Q: What does PET-OMAD-S (machine-learned potential) give for VWTiRu (space group F-43m)?
A: The energy of formation is -0.1 eV/atom.

Task: estimate the HISS result for AgZnVO4 (space group I-4) (+1.6% biaxial strain in the (100) plane).
Answer: calculated band gap 4.8 eV

Q: What does vdW-DF-cx give for Rh2Ir (space group Immm)?
A: The volume is 14 Å³/atom.

Q: What does PET-OMat-S (machine-learned potential) give for FePdPt2 (space group P4/mmm)?
A: The shear modulus (Hill average) is 74.67 GPa, the Young's modulus (Hill average) is 197.2 GPa, the elastic constant C11 is 243.5 GPa, the elastic constant C12 is 156.8 GPa, the elastic constant C13 is 149.7 GPa and the elastic constant C33 is 251.6 GPa.

Q: What does r²SCAN+SOC give for monoclinic Ti2TaGeSi5 (space group C2, No. 5)?
A: The density of states within about 0.2 eV of the Fermi level is 0.279 states/eV per atom.

Task: estimate the rVV10 result for monoclinic HfSnSSe3 (space group Cm, No. 8) (remark: doubtful: it relaxed to a cell whose proportions differ from the given one's by over 8%).
Answer: elastic constant C33 37.43 GPa, elastic constant C44 7.60 GPa and Poisson's ratio (Hill average) 0.266

Q: What does HSE06 give for tetragonal MgZr2Au3 (space group P4/mmm, No. 123) (in the unit cell of MgTi2Au3)?
A: The lowest optical phonon at the zone centre (negative if imaginary) is 71.40 cm⁻¹.

Q: What does r2SCAN give for tetragonal Ti4CN (space group I-4m2, No. 119)?
A: The energy of formation is -1.1 eV/atom.

Q: What does LDA (VWN) give for LiIrS2 (space group P-3m1)?
A: The hole mass (harmonic mean over directions) is 0.749 m_e.

Task: estimate the mBEEF result for hexagonal NbNiSi (space group P-62m, No. 189).
Answer: energy of formation -0.6 eV/atom

Task: estimate the PBEsol result for rhombohedral Y2In2S (space group R-3m, No. 166) ((0001) biaxial strain, ε = +2%).
Answer: density of states within about 0.2 eV of the Fermi level 0.630 states/eV per atom, energy relative to the unstrained cell 5.292 meV/atom and mean in-plane stress, positive in tension 1.604 GPa

Task: estimate the PBEsol result for Co2PtAl3 (space group P4/mmm).
Answer: energy of formation -0.7 eV/atom

Q: What does r2SCAN give for cubic Ca2TiSnO6 (space group Fm-3m, No. 225)?
A: The calculated band gap is 3.7 eV.

Q: What does optB88-vdW give for Hf2TiSe3S3 (space group P1) (remark: doubtful: it includes the strain energy of another functional's geometry)?
A: The energy of formation is -1.6 eV/atom.

Q: What does LDA give for tetragonal Mn2OSe (space group I-42d, No. 122) (remark: not the ground state)?
A: The net moment is 2.5 μB/atom.

Task: estimate the PET-OMat-S (machine-learned potential) result for tetragonal Ca2Ag (space group I4/mcm, No. 140).
Answer: volume 31 Å³/atom

Q: What does r2SCAN give for monoclinic TiGe3O8 (space group C2/m, No. 12)?
A: The density is 5.679 g/cm³, the mean distance to the nearest neighbour is 1.888 Å, the lattice constant a is 8.905 Å, the lattice constant b is 5.801 Å, the lattice constant c is 4.458 Å and the β of the conventional cell is 90.23 °.

Task: estimate the PBEsol result for K2CdBr2Cl2 (space group C2/m).
Answer: elastic Debye temperature 177.4 K

Task: estimate the PBEsol result for monoclinic MgZn3SeTe2S (space group Pm, No. 6).
Answer: volume 25 Å³/atom

Q: What does LDA give for α-PbO (+1.6% axial strain in the [100] direction)?
A: The volume is 19 Å³/atom.
Experiment gives unstrained PbO (P4/nmm) a volume of 19.64 Å³/atom (diffraction).

Task: estimate the HSE06 result for Co2NbV (space group P4/mmm).
Answer: calculated band gap 0.0 eV

Task: estimate the PBEsol result for tetragonal TlInTe2 (space group I-4m2, No. 119).
Answer: lowest optical phonon at the zone centre (negative if imaginary) 27.55 cm⁻¹

Q: What does CHGNet 0.3.0 (machine-learned potential) give for rhombohedral ZnHfO3 (space group R3c, No. 161) (+1.5% axial strain in the [1-100] direction)?
A: The volume is 12 Å³/atom.

Task: estimate the PBEsol0 result for rhombohedral In4AlPAs4 (space group R3m, No. 160) (remark: without LO-TO splitting).
Answer: top optical phonon 373 cm-1